Calculated properties

fcc Rh symmetric tilt Σ5 (310)/[001] GB with Ru solute, replacing rhodium 2.3 Å from the grain-boundary plane, one solute atom for every 0.91 nm² / r2SCAN meta-GGA (remark: this method missed its lab check) / ΔE_seg (bulk Rh substitutional reference, negative = exothermic segregation) 0.01 eV
Si(OEt)4 adsorbed on α-cristobalite SiO2(101) with 2.4 OSiMe3 and 2.4 OH per nm², coverage 0.61 × 10¹⁴ cm⁻², molecular state / rev-vdW-DF2//r²SCAN+rVV10 (remark: not checked against measurements; one of several forms of this termination) / adsorption energy, negative when adsorption is favourable -0.77 eV
OH⁻-induced Ge–O bond breaking in the oxidized-SiGe model compound Ge(OH)₃-OSiH₃ in water, with 3 extra explicit water molecules and 1 M etchant, via an associative route / ωB97M-V/SMD//B3LYP-D4 (remark: this method missed its lab check) / gas-phase electronic contribution to the activation free energy at 25 °C 41.1 kJ mol⁻¹ / implicit-solvent correction to the activation free energy at 25 °C -5.8 kJ mol⁻¹ / zero-point vibrational energy (ZPVE) contribution to the Gibbs energy of activation at 25 °C -4.8 kJ mol⁻¹ / thermal enthalpy part of the Gibbs energy barrier at 25 °C 0.0 kJ mol⁻¹ / −TΔ‡S (25 °C) -1.2 kJ mol⁻¹
gallium nitride, oxygen in an interstitial position, charge -1, spin 1/2, about Cs symmetry, nucleus: Ga with 1 O at 1.80 Å and 3 N at 1.93 to 1.94 Å, 3.13 Å from the atom with the most spin / DD-PBE0 on HSE06 geometries (remark: this charge is never the stable one) / e²qQ/h for ⁶⁹Ga 38.8 MHz / ∫(ρ↑ − ρ↓) dV over the atom's Voronoi cell -0.004 electrons
slab of GaN with SiO₂-covered polar faces, Si atom (bonded to 4 O at 1.58 to 1.78 Å; 2.7 Å from the defect's centre; 2.5 Å into the amorphous SiO2 from the interface at the Ga face (0001) of GaN) at a Ga dangling bond (backed by three N) with added H (charge +2; 1.1 Å into the amorphous SiO2 from the interface at the Ga face (0001) of GaN) in a stack / HSE06 ΔSCF (remark: atoms' shifts narrowly missed their lab check; one small model of the interface; the passivant doesn't stay bonded at the defect; a bond of the stack has broken; the defect has rebonded away from its first site; the frozen core made Si's shifts 12% too large in test molecules) / ΔEB(Si 2p) referenced to the average line position inside the a-SiO₂ layer without the defect 1.37 eV
step in which adsorbed HCOOH and adsorbed O react to give adsorbed HCOO and adsorbed OH on Mo(110) / rev-vdW-DF2 (remark: not checked against measurements) / reaction energy relative to isolated adsorbed species, without coadsorbate interactions -0.02 eV
gas-phase dissociative electron attachment e⁻ + BMeCl → BMe + Cl⁻ / r²SCAN-D4//ωB97X-D3(BJ) (remark: not checked against measurements) / thermodynamic threshold (T = 0 K) 0.95 eV
nickel monoaluminide (Pm-3m, No. 221), (2 1 0) face, outer planes as cut: Ni/Al/Ni/Al at depths of 0.0/0.6/1.3/1.9 Å / r²SCAN+rVV10//rev-vdW-DF2 (remark: not checked against measurements) / vacuum work function 4.62 eV; vs measured: NiAl (CsCl structure (B2), Pm-3m): work function = 4.81 eV ((110) face, photoemission low-energy cutoff)
Ru(0001) (clean surface), bis(ethylcyclopentadienyl)ruthenium adsorbed on a full inhibitor layer of pyridine (bound by pyridine → pyridine*; 2.5 per nm²), less one molecule per cell,, surface cell area 1.57 nm² / transition-state theory on rev-vdW-DF2//r²SCAN+rVV10 (remark: not checked against measurements; with estimated vibrations) / molecular desorption activation energy from the local Arrhenius slope at 250 °C 0.94 eV / decadic logarithm of the molecular desorption rate constant in s⁻¹ at 150 °C 7.0 / decadic logarithm of the molecular desorption rate constant in s⁻¹ at 250 °C 9.2 / decadic logarithm of the molecular desorption rate constant in s⁻¹ at 350 °C 10.6
gas-phase dissociative ionization e⁻ + Ga(iPr)2 → Ga(iPr)⁺ + iPr + 2 e⁻ / PBE0-D3(BJ)//ωB97X-D3(BJ) (remark: not checked against measurements) / thermodynamic threshold (T = 0 K) 7.99 eV
oxygen vacancy with incorporated sulfur near the interface of amorphous SiO₂ on amorphous InGaZnO₄, model 2, a-InGaZnO₄ side of interface 1, d = 2.3 Å / HSE06 hybrid DFT (remark: one site in one model; includes a wider rearrangement of the stack; this method missed its lab check) / (+2/0) charge transition level above the VBM of amorphous InGaZnO₄ 1.51 eV
splitting of CHCNCH* into co-products CHNC* and CH* on the (111) face of iridium / optB88-vdW//rev-vdW-DF2 (remark: not checked against measurements) / reaction energy relative to isolated adsorbed species, without coadsorbate interactions 0.11 eV
H–Si(100)(2×1) with one Si–H bond per dimer atom, Al atom (in C2H6Al; bonded to 2 C, and to Si of the surface) of reacted AlHMe2 (inserted into a surface Si-Si bond), surface coverage 0.85 nm⁻² / r²SCAN+rVV10 (remark: other products may be lower) / aluminum–carbon bond length 1.96 Å / adsorbate–substrate bond distance d(Al–Si) 2.48 Å / height above the topmost non-hydrogen atom of the adsorbate-free surface 2.2 Å
Zn(dmap) adsorbed on Cu(111), dmap: 1-dimethylamino-2-propoxide / rev-vdW-DF2 / d_min(Zn–Cu), adsorbate Zn to surface Cu 2.43 Å / d_min(O–Cu), adsorbate O to surface Cu 2.06 Å / longest C-C bond length in the adsorbate 1.53 Å / adsorbate Zn–O bond length 2.01 Å / adsorbate C–O bond length 1.42 Å / adsorbate Zn–N bond length 2.14 Å
zinc orthostannate (P4₁22, No. 91), antimony-for-tin substitution / DD-RSH-CAM (remark: a further charge may be stable; this method missed its lab check) / max. stable charge state q 1 e / minimum stable charge state 0.00 e
amorphous In-Zn mixed oxide with a molar In-to-Zn ratio of 1:1, O atom (bonded to 2 In and 2 Zn; 2.47 Å from the defect) (the higher in coupling of 2 such) at interstitial H (charge -1; as H on metal; nearest metals Zn at 1.7 Å, Zn at 1.8 Å, In at 2.8 Å, Zn at 2.9 Å and Zn at 3.1 Å) / r2SCAN meta-GGA (remark: such values missed their lab check; a learned potential made the glass; usually not the lowest form at this charge) / ¹⁷O quadrupolar coupling constant C_Q 3.59 MHz / quadrupolar asymmetry 0.13
the gas-phase reaction Ba(iPr-amd)2 → Ba(iPr-amd) + iPr-amd, iPr-amd: N,N'-diisopropylacetamidinato / PBE0-D3(BJ) / r_min(Ba–N), leaving ligand, reactant 2.605 Å / upper end of the range of Ba–N distances to the leaving ligand in the optimized reactant structure 2.642 Å / total bond order to the leaving ligand (Wiberg-Mayer analysis) 0.36 / total Bader charge of the departing ligand in the reactant complex -0.79 e / electronic dissociation energy to unrelaxed fragments 412 kJ mol⁻¹
the gas-phase dissociative ionization e⁻ + RuO2Br2 → RuO2Br⁺ + Br + 2 e⁻ / B2GP-PLYP-D3(BJ)//ωB97X-D3(BJ) (remark: not checked against measurements; a ground state's spin is unsure) / thermodynamic threshold (T = 0 K) 12.25 eV
gas-phase ion-pair formation e⁻ + AlH2(NEt2) → AlH2⁻ + NEt2⁺ (rearranged) + e⁻ / CCSD(T)//ωB97X-D3(BJ) (remark: not checked against measurements) / thermodynamic threshold (T = 0 K) 8.08 eV
borophosphosilicate glass with three B and two P to 14 Si (modelled as Si28B6P4O75), one Cl2 molecule, at one cell's bottleneck, in a ring of 6 Si, 1 B, 1 P and 8 O atoms, centred 1.83 Å from the nearest atom of the undisturbed glass, closest contact Cl to O 2.69 Å, at the transition state / r²SCAN+rVV10 (remark: the glass is a bond-switching model; a lower path may be missing) / net AIM charge on the molecule 0.02 e / internuclear distance of the molecule's bond 1.978 Å / largest atomic displacement u_max (glass atoms only) 1.37 Å / glass strain energy 1.22 eV
amorphous In-Zn mixed oxide with a molar In-to-Zn ratio of 1:3, O atom (bonded to 2 In and 2 Zn at 2.07 to 2.24 Å), melt-quench model no. 2, without defects / r2SCAN meta-GGA (remark: such values missed their lab check; a learned potential made the glass) / ¹⁷O quadrupolar coupling constant C_Q -1.90 MHz / quadrupolar asymmetry 0.86
low-density amorphous InGaZnO₄ (5.24 g/cm³), 12 O atoms (those within 4 Å of the defect) at interstitial H (charge -1; as H on metal; nearest metals Ga at 1.6 Å, Ga at 2.5 Å, In at 2.7 Å, Ga at 3.2 Å and Ga at 3.8 Å) / r2SCAN meta-GGA (remark: not checked against measurements; a learned potential made the glass; usually not the lowest form at this charge; without the cell's charged background, about 0.2 eV higher per unit of positive charge) / average initial-state O 1s core-level binding energy shift relative to the same atoms in the defect-free structure -0.08 eV
Al₇ScN₈ (Cm, No. 8), silicon in an interstitial position, alloy with ordered site occupancies / HSE06 hybrid DFT (remark: a lower state may be missing; the guest may have taken a host atom's site; a charge may not be stable; this method missed its lab check on levels) / zero-phonon energy for electron capture at a centre of charge +3 2.75 eV / E_rel (e⁻ capture at q = +3) 1.58 eV / peak photon energy emitted if electron capture by the +3 charge state is radiative 1.17 eV / photoluminescence linewidth at 300 K for recombination of a conduction-band electron with the defect in charge state +3 0.72 eV
amorphous Al2O3 between W(110) electrodes with 6.2 more O per nm², O atom (bonded to 3 Al at 1.85 to 2.10 Å and 1 W at 2.11 Å; 2.1 Å into the amorphous Al2O3 from the electrode's outer plane) in a stack / PBEsol ΔSCF on r²SCAN geometries (remark: atoms' shifts narrowly missed their lab check; one small model of the interface; the stack has a lower, rebuilt form; the shift's zero is unsure by a few tenths of an eV) / core-level shift (CLS) of O 1s from its mean binding energy in amorphous Al₂O₃ between 3 and 5.5 Å from the metal -0.84 eV / initial-state contribution to the O 1s core-level shift relative to the mean line in the amorphous Al₂O₃ at 3 to 5.5 Å from the metal 0.26 eV / final-state contribution to the O 1s core-level shift relative to the mean line in amorphous Al₂O₃ 3 to 5.5 Å from the metal -1.10 eV